DFT results

- Ga<sub>4</sub>Mn (Im-3m, #229): r2SCANh unit cell dimension a 5.598 Å; vs measured: a = 5.596 Å (cubic PtHg4 type, 300 K, powder X-ray diffraction)
- ErSi (Cmcm, #63): HSE06 hybrid DFT unit cell dimension a 4.224 Å, b-axis lattice constant 10.416 Å, lattice parameter c 3.778 Å; vs measured: a = 4.19, b = 10.35, c = 3.78 Å (diffraction, on the paper's own axes)
- omeiite (OsAs2) (Pnnm): HSE06 hybrid DFT unit cell dimension a 5.399 Å, lattice parameter c 3.012 Å; vs measured: a = 5.412, b = 6.19, c = 3.013 Å (on the paper's own axes)
- L12 LuPt3 (Pm-3m): vdW-DF-cx unit cell dimension a 4.033 Å; vs measured: a = 4.027 Å (diffraction)
- rock-salt ZrN (Fm-3m, #225): RPBE unit cell dimension a 4.619 Å; vs measured: a = 4.56 Å (cubic, 298 K)
- Cr<sub>2</sub>CoO<sub>4</sub> spinel: PBE+U unit cell dimension a 8.438 Å; vs measured: a = 8.332 Å (spinel, X-ray diffraction)
- Ga<sub>2</sub>Ru (Fddd, #70): DFT-LDA unit cell dimension a 4.674 Å, b-axis lattice constant 8.074 Å, lattice parameter c 8.590 Å; vs measured: a = 8.19, c = 8.712 Å (orthorhombic TiSi2 type, ceramic, powder XRD, on the paper's own axes)
- ScAlO3 perovskite (Pnma): rVV10 unit cell dimension a 5.276 Å, b-axis lattice constant 7.313 Å, lattice parameter c 4.984 Å; vs measured: a = 5.232, b = 7.205, c = 4.937 Å (283 K, diffraction, on the paper's own axes)
- cubic VO: PBE+U unit cell dimension a 4.368 Å; vs measured: a = 4.08 Å
- NaCl-type BaTe: DFT (PBE) unit cell dimension a 7.066 Å; vs measured: a = 6.99 Å (powder, X-ray diffraction)
- Li2O (Fm-3m): HSE06+D3 unit cell dimension a 4.457 Å; vs measured: a = 4.57 Å (room temperature or extrapolated to static limit)
- CuPbAsS<sub>3</sub> (Pmn2<sub>1</sub>, #31): HSE06 hybrid DFT unit cell dimension a 7.641 Å, b-axis lattice constant 8.186 Å, lattice parameter c 9.028 Å; vs measured: a = 7.636, b = 8.081, c = 8.747 Å (diffraction, on the paper's own axes)